{"formula": "Ag4Ga", "sg": "I-42m, tetragonal", "xc": "r2SCAN", "energy of formation [eV/atom]": 0.12}
{"formula": "GdYP2", "sg": "R-3m, rhombohedral", "case": "-1.2% biaxial strain parallel to (0001)", "xc": "PBEsol", "strain normal to the (0001) plane [%]": 0.977}
{"formula": "Ag3ReF7", "sg": "Cm", "xc": "PBEsol", "mean distance from the Re site to its 6 nearest neighbours [Å]": 1.951}
{"formula": "Cs2AgCuTe2", "sg": "P-6m2, hexagonal", "xc": "mBEEF", "hole mass (harmonic mean over directions) [m_e]": 0.187}
{"formula": "CsLuCdSe3", "sg": "Cmcm, orthorhombic", "xc": "r2SCAN", "volume [Å³/atom]": 31.4}
{"formula": "Co2PtCu", "sg": "P4mm", "case": "on the lattice of Co2NiCu", "xc": "r2SCAN", "density of states within about 0.2 eV of the Fermi level [states/eV per atom]": 0.621, "mean Fermi velocity [10⁵ m/s]": 4.661, "spin polarisation near the Fermi level [%]": -47.55, "largest spin moment on one atom [μB]": 1.937, "orbital moment of the most magnetic element [μB]": 0.065}
{"formula": "Sn3S2Te4", "sg": "P3m1", "xc": "MS-PBEl", "density of states within about 0.2 eV of the Fermi level [states/eV per atom]": 0.264}
{"formula": "BaSrCuAsO", "sg": "P-1, triclinic", "xc": "r2SCAN", "energy of formation [eV/atom]": -1.60}
{"formula": "WMoPd4", "sg": "P4/mmm, tetragonal", "xc": "r2SCAN", "density of states within about 0.2 eV of the Fermi level [states/eV per atom]": 0.719}
{"formula": "Ta3CrAl2C2", "sg": "P3m1, trigonal", "case": "+3% biaxial strain parallel to (0001)", "xc": "r2SCAN", "strain normal to the (0001) plane [%]": -2.442}
{"formula": "L12 VCo3", "case": "+1.6% biaxial strain parallel to (001)", "xc": "r2SCAN", "volume [Å³/atom]": 10.7, "lab value": "unstrained VCo3 (P6/mmm): volume = 11.21 Å³/atom (diffraction)"}
{"formula": "Zn2Pb2SSe2Te", "sg": "Amm2", "xc": "MACE-MPA-0 (machine-learned potential)", "remark": "without LO-TO splitting", "top optical phonon [cm-1]": 216}
{"formula": "NiSnSe3", "sg": "C2/m, monoclinic", "xc": "r2SCAN+rVV10", "density [g/cm³]": 5.469, "mean distance to the nearest neighbour [Å]": 2.414, "lattice constant a [Å]": 15.40, "lattice constant b [Å]": 3.617, "lattice constant c [Å]": 9.401, "β of the conventional cell [°]": 106.1}
{"formula": "InGa6As7", "sg": "R3", "case": "on the lattice of InGa6P7", "xc": "HISS", "mean electron mass [m_e]": 0.33}
{"formula": "Ge2S2SeTe", "sg": "Pm, monoclinic", "case": "+0.5% biaxial strain parallel to (100)", "xc": "rev-vdW-DF2", "density of states within about 0.2 eV of the Fermi level [states/eV per atom]": 0.324, "energy relative to the unstrained cell [meV/atom]": 0.389, "mean in-plane stress, positive in tension [GPa]": 0.661}
{"formula": "scheelite-type SrZnF4", "case": "+0.5% biaxial strain parallel to (100)", "xc": "LDA", "calculated smallest direct gap [eV]": 5.165}
{"formula": "Ru3Ir3Co", "sg": "Cm, monoclinic", "case": "parallel spins", "xc": "r2SCAN", "density of states within about 0.4 eV of the Fermi level [states/eV per atom]": 0.981, "spin polarisation near the Fermi level [%]": -10.77, "largest spin moment on one atom [μB]": 1.995}
{"formula": "PuO", "sg": "R-3m, rhombohedral", "case": "[1-100] axis strained uniaxially by +2.4%", "xc": "r2SCAN", "remark": "doubtful", "density of states within about 0.4 eV of the Fermi level [states/eV per atom]": 1.072}
{"formula": "SrZn5P4", "sg": "P-3m1, trigonal", "xc": "SOGGA", "density of states within about 0.2 eV of the Fermi level [states/eV per atom]": 0.121}
{"formula": "MnBeZn2S4", "sg": "I-42m, tetragonal", "xc": "PET-OMat-S (machine-learned potential)", "remark": "without LO-TO splitting", "top optical phonon [cm-1]": 493}
{"formula": "CTe2 (carbon ditelluride)", "sg": "Pbcn, orthorhombic", "xc": "DSH", "calculated smallest direct gap [eV]": 2.014}
{"formula": "CaCdPH", "sg": "R-3m, rhombohedral", "xc": "MACE-MPA-0+D3(BJ) (machine-learned potential)", "lowest optical phonon at the zone centre (negative if imaginary) [cm⁻¹]": 73.33}
{"formula": "LiVPO5", "sg": "Aem2, orthorhombic", "xc": "r2SCAN", "energy of formation [eV/atom]": -2.59}
{"formula": "NiAs-type niobium monosulfide", "case": "[1-100] axis strained uniaxially by +1.5%", "xc": "r2SCAN", "mean transverse strain [%]": -0.471}
{"formula": "Ru6In5Sn", "sg": "Cmmm, orthorhombic", "case": "-2% biaxial strain parallel to (001)", "xc": "r2SCAN", "longest distance from Sn to its first shell of neighbours [Å]": 2.731, "strain normal to the (001) plane [%]": 2.241}
{"formula": "Ta2PdNi3Al2", "sg": "P3m1, trigonal", "xc": "PET-OMat-S (machine-learned potential)", "bulk modulus [GPa]": 184}
{"formula": "Zr2SiC", "sg": "P63/mmc, hexagonal", "xc": "PBEsol", "density of states within about 0.2 eV of the Fermi level [states/eV per atom]": 0.343}
{"formula": "RbInBiH", "sg": "P3m1, trigonal", "xc": "r2SCAN", "calculated smallest direct gap [eV]": 0.331}
{"formula": "BaSnF6 (barium hexafluorostannate)", "sg": "Fm-3m, cubic", "case": "-0.8% biaxial strain parallel to (111)", "xc": "B3LYP", "calculated smallest direct gap [eV]": 8.291}
{"formula": "ZnGaF5", "sg": "Immm, orthorhombic", "case": "[100] axis strained uniaxially by -3%", "xc": "HSE06", "longest distance from F to its first shell of neighbours [Å]": 1.917, "mean transverse strain [%]": 0.712}
{"formula": "Cd3SnSe2Te2", "sg": "P4mm", "case": "on the lattice of Pb3SnSe2Te2", "xc": "r2SCAN", "mean distance to the nearest neighbour [Å]": 2.801, "mean distance from the Cd site to its 6 nearest neighbours [Å]": 3.149}
{"formula": "Hg3Zn5S7Se", "sg": "P3m1, trigonal", "xc": "B1WC", "calculated band gap [eV]": 1.32}